Calculated properties

Q: What does SevenNet-l3i5+D3(BJ) (machine-learned potential) give for InSbSe2Te (R3m)?
A: The G_Hill is 14.04 GPa, the E_VRH is 36.81 GPa, the C11 is 69.33 GPa, the C12 is 37.53 GPa, the C13 is 22.36 GPa and the C33 is 29.27 GPa.

Q: What does PET-OMAD-S (machine-learned potential) give for Hg4SSe2Te (#156)?
A: The G_Hill is 12.96 GPa, the E_VRH is 35.67 GPa, the C11 is 64.74 GPa, the C12 is 41.83 GPa, the C13 is 34.33 GPa and the C33 is 80.77 GPa.

Q: What does SevenNet-0 (machine-learned potential) give for Ni2HfSrSb2 (#160)?
A: The G_Hill is 26.87 GPa, the E_VRH is 71.41 GPa, the C11 is 120.5 GPa, the C12 is 62.07 GPa, the C13 is 48.35 GPa and the C33 is 83.73 GPa.

Q: What does GFN1-xTB (tight binding) give for ScGa3O6 (R3)?
A: The G_Hill is 44.23 GPa, the E_VRH is 118.9 GPa, the C11 is 224.1 GPa, the C12 is 104.9 GPa, the C13 is 69.99 GPa and the C33 is 209.8 GPa.

Q: What does DFT (PBE) give for CaGa2P2 (P63/mmc)?
A: The G_Hill is 46.68 GPa, the E_VRH is 112.4 GPa, the C11 is 131.7 GPa, the C12 is 32.41 GPa and the C13 is 30.42 GPa.

As measured, Y2O3 (Ia-3) has a shear modulus of 67 GPa. As measured, Y2O3 (cubic, Ia-3) has a Young's modulus of 165 GPa (ceramic).
Task: estimate the DFT (r2SCAN) result for yttrium oxide (#115).
Answer: G_Hill 47.94 GPa, E_VRH 126.6 GPa, C11 199.4 GPa, C12 109.5 GPa and C13 56.68 GPa

Measurements on CrSi2 (P6222) find a shear modulus of 147 GPa, a Young's modulus of 354.6 GPa and a Poisson's ratio of 0.16 (single crystal).
Q: What does MACE-MPA-0 (machine-learned potential) give for CrSi2 (I4/mmm)?
A: The G_Hill is 144.6 GPa, the E_VRH is 352.3 GPa, the ΔE (vs. P6422 phase) is -5.35 meV atom⁻¹, the polycrystalline Poisson's ratio ν (Hill average) is 0.218, the vL (polycrystal) is 8.907 km/s and the polycrystalline shear wave velocity is 5.349 km/s.

Q: What does DFT-LDA give for BiSbSe3 (#160)?
A: The G_Hill is 29.45 GPa, the E_VRH is 73.12 GPa, the C11 is 101.0 GPa, the C12 is 27.89 GPa, the C13 is 30.52 GPa and the C33 is 58.00 GPa.

Q: What does DFT (r2SCAN) give for In3GaN4 (P3m1)?
A: The G_Hill is 62.90 GPa, the E_VRH is 165.4 GPa, the C11 is 234.4 GPa, the C12 is 109.1 GPa and the C13 is 95.29 GPa.

Q: What does DFT-LDA give for AgNa3O (#221)?
A: The G_Hill is 22.14 GPa, the E_VRH is 55.34 GPa, the C11 is 73.42 GPa, the C12 is 18.58 GPa and the C44 is 19.18 GPa.

Q: What does DFT (PBEsol) give for zinc-blende Si0.5Ge0.5 (#216)?
A: The G_Hill is 57.18 GPa, the E_VRH is 138.8 GPa and the ΔE (vs. Cm phase) is -8.78 meV atom⁻¹.

Task: estimate the PET-MAD-S 1.6 (machine-learned potential) result for WMo2N3 (P-3m1).
Answer: G_Hill 176.5 GPa, E_VRH 444.7 GPa, C11 475.0 GPa, C12 205.7 GPa, C13 211.0 GPa and C33 580.4 GPa

Experimentally, HfN (Fm-3m) has a shear modulus of 174 GPa (rock salt), a Young's modulus of 420 GPa (ceramic, 298 K, 5% porosity), a C11 of 679 GPa (295 K, neutron scattering), a C12 of 119 GPa (rock salt), a C44 of 150 GPa (295 K, neutron scattering) and a Poisson's ratio of 0.25 (cubic).
Q: What does PET-OMat-S (machine-learned potential) give for B1 hafnium nitride?
A: The G_Hill is 135.1 GPa, the E_VRH is 344.3 GPa, the C11 is 521.8 GPa, the C12 is 120.9 GPa, the C44 is 103.2 GPa and the polycrystalline Poisson's ratio ν (Hill average) is 0.275.

As measured, InPS4 (I-4) has a C11 of 43.8 GPa (Brillouin scattering), a C12 of 9.02 GPa (Brillouin scattering) and a C13 of 23.8 GPa (Brillouin scattering).
Q: What does DFT (PBE) give for InPS4 (#82)?
A: The G_Hill is 10.83 GPa, the E_VRH is 26.59 GPa, the C11 is 29.71 GPa, the C12 is 2.18 GPa and the C13 is 14.63 GPa.

Task: estimate the DFT (PBE) result for Bi2Mg2Sr (#164).
Answer: G_Hill 21.84 GPa, E_VRH 53.75 GPa, C11 64.77 GPa, C12 20.78 GPa and C13 18.01 GPa

Task: estimate the SevenNet-0 (machine-learned potential) result for Al2InScO6 (#164).
Answer: G_Hill 85.24 GPa, E_VRH 221.9 GPa, C11 278.8 GPa, C12 142.3 GPa, C13 135.9 GPa and C33 293.0 GPa

As measured, SrTiO3 (Pm-3m) has a shear modulus of 115 GPa, a Young's modulus of 285 GPa and a Poisson's ratio of 0.237. As measured, SrTiO3 (perovskite structure, Pm-3m) has a longitudinal speed of sound of 8.03 km/s (polycrystal).
Task: estimate the DFT (PBE) result for SrTiO3 (R3m).
Answer: G_Hill 56.17 GPa, E_VRH 147.3 GPa, ΔE (vs. Pm-3m phase) -1.32 meV atom⁻¹, polycrystalline Poisson's ratio ν (Hill average) 0.311 and vL (polycrystal) 6.438 km/s

Q: What does MACE-MPA-0 (machine-learned potential) give for Sn3CuAg2 (#194)?
A: The G_Hill is 10.75 GPa, the E_VRH is 30.21 GPa, the C11 is 63.98 GPa, the C12 is 57.13 GPa, the C13 is 37.59 GPa and the C33 is 88.39 GPa.

Task: estimate the PET-OMAD-S (machine-learned potential) result for WNbAlN3 (P-62m).
Answer: G_Hill 142.7 GPa, E_VRH 367.6 GPa, frequency of the highest optical mode at Γ in the computed cell 771.7 1/cm and relative energy E_rel (reference: P-6 ordering) -26.46 meV atom⁻¹

Q: What does PET-MAD-S 1.6 (machine-learned potential) give for ZnLi3 (#225)?
A: The G_Hill is 7.28 GPa, the E_VRH is 19.76 GPa, the C11 is 25.07 GPa, the C12 is 21.99 GPa, the C44 is 17.57 GPa and the polycrystalline Poisson's ratio ν (Hill average) is 0.357.

Task: estimate the MACE-MPA-0+D3(BJ) (machine-learned potential) result for GaLaBaO4 (#107).
Answer: G_Hill 58.85 GPa, E_VRH 153.7 GPa, C11 203.2 GPa, C12 88.28 GPa, C13 98.25 GPa and C33 211.5 GPa

Task: estimate the DFT (PBEsol) result for ordered SnS0.5Te0.5 (#166).
Answer: G_Hill 30.80 GPa, E_VRH 77.50 GPa, C11 94.27 GPa, C12 28.64 GPa, C13 40.90 GPa and C33 72.29 GPa

Experiment gives InAs (F-43m) a shear modulus of 28 GPa and a Young's modulus of 74 GPa.
Q: What does PET-OMat-S+D3(BJ) (machine-learned potential) give for wurtzite InAs (P63mc)?
A: The G_Hill is 24.62 GPa, the E_VRH is 63.91 GPa, the C11 is 87.19 GPa, the C12 is 40.80 GPa, the C13 is 28.16 GPa and the C33 is 105.5 GPa.

Q: What does DFT (PBEsol) give for ScInO3 (R3c)?
A: The G_Hill is 70.42 GPa, the E_VRH is 186.3 GPa, the C11 is 294.1 GPa, the C12 is 153.9 GPa and the C13 is 119.1 GPa.